Calculated properties

vdW-DF-C09 run on cubic caesium cadmium chloride (remark: without LO-TO splitting) finished: highest optical phonon frequency at Γ = 244 cm⁻¹
DFT-PBE run on L12 TaCo3 (Pm-3m) (remark: without LO-TO splitting) finished: highest optical phonon frequency at Γ = 257 cm⁻¹
PET-OMAD-S+D3(BJ) (machine-learned potential) run on Ga2TeSe (R3m), -3.6% biaxial strain parallel to (0001) (remark: without LO-TO splitting) finished: highest optical phonon frequency at Γ = 307 cm⁻¹
PET-OMAD-S (machine-learned potential) run on rock-salt zirconium mononitride (Fm-3m) (remark: without LO-TO splitting) finished: highest optical phonon frequency at Γ = 504 cm⁻¹
DFT-PBEsol run on Zn2GaIn3O8 (R-3m) (remark: without LO-TO splitting) finished: highest optical phonon frequency at Γ = 603 cm⁻¹
SevenNet-l3i5 (machine-learned potential) run on indium scandium nitride InScN2 (P3m1) (remark: without LO-TO splitting) finished: highest optical phonon frequency at Γ = 591 cm⁻¹
DFT-PBEsol run on Mg2GeSiO6 (R3) (remark: without LO-TO splitting) finished: highest optical phonon frequency at Γ = 728 cm⁻¹
DFT-r2SCAN run on zinc(II) sulfide (ZnS) (P3m1) (remark: without LO-TO splitting) finished: highest optical phonon frequency at Γ = 342 cm⁻¹ [expt.: ZnS (F-43m): highest zone-centre phonon 277.5 cm⁻¹ (16 K, Raman scattering)]
PET-MAD-S 1.6 (machine-learned potential) run on MgZnF4 (Cmmm), +0.8% uniaxial strain along [010] (remark: without LO-TO splitting) finished: highest optical phonon frequency at Γ = 518 cm⁻¹
DFT-PBEsol run on indium aluminum phosphide InAlP2 (Pmc21) (remark: without LO-TO splitting) finished: highest optical phonon frequency at Γ = 429 cm⁻¹
SevenNet-l3i5 (machine-learned potential) run on tungsten molybdenum iron boride WMoFeB2 (Cmmm) (remark: without LO-TO splitting) finished: highest optical phonon frequency at Γ = 570 cm⁻¹
MACE-MPA-0 (machine-learned potential) run on Ga2NAs (P3m1) (remark: without LO-TO splitting) finished: highest optical phonon frequency at Γ = 391 cm⁻¹
SevenNet-l3i5 (machine-learned potential) run on Co7Ru (Im-3m) (remark: without LO-TO splitting) finished: highest optical phonon frequency at Γ = 283 cm⁻¹
DFT-PBEsol run on B2 LuMg (remark: without LO-TO splitting) finished: highest optical phonon frequency at Γ = 226 cm⁻¹
PBE+D3(BJ) run on zinc-blende BP (F-43m) (remark: without LO-TO splitting) finished: highest optical phonon frequency at Γ = 830 cm⁻¹ [expt.: highest zone-centre phonon 794 cm⁻¹ (zinc blende, 300 K, Raman scattering)]
DFT-PBEsol run on PdPtBr4 (Pc) (remark: without LO-TO splitting) finished: highest optical phonon frequency at Γ = 263 cm⁻¹